Calculated properties

compound; space group; system; experiment; method; result
GaIn3Se3Te; Pm, #6; -; -; DFT-r2SCAN; "ρ_calc 5.723 g/cc; mean nearest-neighbor separation 2.625 angstrom; cell length a 4.986 angstrom; lattice parameter b 4.135 angstrom; c-axis lattice parameter 10.96 angstrom; β (conventional cell) 90.33 deg"
BiO6Sb3; Pc, #7; -; -; DFT-r2SCAN; "ρ_calc 6.415 g/cc; mean nearest-neighbor separation 2.008 angstrom; cell length a 5.052 angstrom; lattice parameter b 5.470 angstrom; c-axis lattice parameter 13.52 angstrom; β (conventional cell) 111.8 deg"
Cd3Hg2S5; R3m, #160; -; -; DFT-r2SCAN; "ρ_calc 5.819 g/cc; mean nearest-neighbor separation 2.551 angstrom; cell length a 4.172 angstrom; c-axis lattice parameter 51.03 angstrom; avg. NN distance at the Hg site (4 neighbors) 2.563 angstrom"
Ba2Nb2O8Sr; R-3m, #166; -; -; DFT-r2SCAN; "ρ_calc 5.083 g/cc; mean nearest-neighbor separation 2.008 angstrom; cell length a 6.030 angstrom; c-axis lattice parameter 21.05 angstrom; avg. NN distance at the Nb site (4 neighbors) 1.847 angstrom"
antiperovskite Ba3OSn; -; -; a = 5.448 Å (antiperovskite); DFT-r2SCAN; "ρ_calc 5.557 g/cc; mean nearest-neighbor separation 2.960 angstrom; cell length a 5.466 angstrom; avg. NN distance at the Ba site (2 neighbors) 2.733 angstrom"
Ba2ZnWS6; Fm-3m; -; -; DFT-r2SCAN; "ρ_calc 5.223 g/cc; mean nearest-neighbor separation 2.596 angstrom; cell length a 9.693 angstrom; avg. NN distance at the S site (2 neighbors) 2.423 angstrom"
CuPtSr2; R3m, #160; -; -; DFT-PBEsol; "ρ_calc 5.821 g/cc; mean nearest-neighbor separation 2.820 angstrom; cell length a 4.333 angstrom; c-axis lattice parameter 22.83 angstrom; avg. NN distance at the Pt site (3 neighbors) 2.502 angstrom"
B2 CaPd; -; -; a = 3.518 Å (cP2); DFT-PBEsol; "ρ_calc 5.817 g/cc; mean nearest-neighbor separation 3.006 angstrom; cell length a 3.471 angstrom; avg. NN distance at the Ca site (8 neighbors) 3.006 angstrom"
CaO6SnTi2; Amm2, #38; -; -; DFT-r2SCAN; "ρ_calc 4.529 g/cc; mean nearest-neighbor separation 1.949 angstrom; cell length a 3.721 angstrom; lattice parameter b 7.512 angstrom; c-axis lattice parameter 9.196 angstrom; avg. NN distance at the Sn site (4 neighbors) 2.245 angstrom"
TaTi2Co9; P-3m1; -; -; DFT-r2SCAN; "ρ_calc 9.890 g/cc; mean nearest-neighbor separation 2.501 angstrom; cell length a 5.037 angstrom; c-axis lattice parameter 6.168 angstrom; average nearest-neighbor distance around Ti (CN = 12) 2.513 angstrom; average nearest-neighbor distance around Ta (CN = 12) 2.528 angstrom"
Au2CsH6Rb; I-4m2, #119; -; -; DFT-r2SCAN; "ρ_calc 5.825 g/cc; mean nearest-neighbor separation 1.955 angstrom; cell length a 6.287 angstrom; c-axis lattice parameter 8.918 angstrom; average nearest-neighbor distance around Cs (CN = 12) 3.200 angstrom; average nearest-neighbor distance around Rb (CN = 12) 3.200 angstrom"
Ag2Al2CdS8Zn3; P1, #1; -; -; DFT-r2SCAN; "ρ_calc 4.105 g/cc; mean nearest-neighbor separation 2.322 angstrom; cell length a 6.412 angstrom; lattice parameter b 6.672 angstrom; c-axis lattice parameter 7.892 angstrom; average nearest-neighbor distance around Al (CN = 4) 2.259 angstrom"
Pd6In3Mg2Ga; Cmmm; -; -; DFT-r2SCAN; "ρ_calc 9.320 g/cc; mean nearest-neighbor separation 2.714 angstrom; cell length a 4.500 angstrom; lattice parameter b 13.54 angstrom; c-axis lattice parameter 6.442 angstrom; avg. NN distance at the Mg site (8 neighbors) 2.746 angstrom"
CdN6; C2, #5; at 15 GPa; CdN6 (orthorhombic, Pbca) at ambient pressure: density = 3.24 g/cm³ (298 K); DFT-r2SCAN; "ρ_calc 4.432 g/cc; mean nearest-neighbor separation 1.302 angstrom; ΔV/V -26.55 %"
TiNi2Al; Fm-3m; -; density = 6.38 g/cm³ (DO3), a = 5.85 Å (L2_1 (Heusler)); DFT-r2SCAN; "ρ_calc 6.387 g/cc; mean nearest-neighbor separation 2.532 angstrom; cell length a 5.847 angstrom; avg. NN distance at the Ni site (8 neighbors) 2.532 angstrom"
ilmenite-type calcium stannate; -; -; "a = 5.487, c = 15.287 Å (diffraction); CaSnO3 (perovskite type, Pnma): density = 5.572 g/cm³ (X-ray cell volume)"; DFT-r2SCAN; "ρ_calc 5.136 g/cc; mean nearest-neighbor separation 2.102 angstrom; cell length a 5.502 angstrom; c-axis lattice parameter 15.30 angstrom; avg. NN distance at the Ca site (6 neighbors) 2.373 angstrom"